compound, symmetry, system, functional, result, experiment
monoclinic vanadous chloride, #12, -3% biaxial strain parallel to (001), PBE+D3(BJ), longest V bond length in the first coordination shell 2.437 angstrom; out-of-plane strain ε_⊥ for the (001) orientation 2.320 %, -
monoclinic Nb₂TiN₃, #12, +1.5% biaxial strain parallel to (001), PBE, D(E) averaged from about 0.4 eV below to about 0.4 eV above E_F 0.452 states/eV per atom, -
cubic Zn₂Ta, #227, -, r2SCAN+SOC, lowest optical phonon frequency at Γ (imaginary shown as negative) 105.0 1/cm, -
tetragonal SnAl₂BaO₆, #123, -, MACE-MPA-0 (machine-learned potential), bulk modulus K 164 GPa, -
orthorhombic WTiCN, #25, -, PBE, atomic volume 10.3 Å3/atom, -
cubic rubidium nickel trifluoride, -, -, PBE, atomic volume 14.0 Å3/atom, RbNiF3 (P63/mmc): volume 14.09 Å³/atom (diffraction)
orthorhombic AgMo, #65, +2% biaxial strain parallel to (100), r²SCAN, D(E) averaged from about 0.2 eV below to about 0.2 eV above E_F 0.675 states/eV per atom; ⟨v_F⟩ 5.764 10⁵ m/s; strain-induced change in total energy 1.737 meV per atom; ⟨σ_∥⟩ (tension positive) 0.996 GPa, -
orthorhombic Au₂Li, #65, -, PBEsol, D(E) averaged from about 0.4 eV below to about 0.4 eV above E_F 0.254 states/eV per atom; highest Gamma-point phonon wavenumber of the calculated cell 389.1 1/cm, -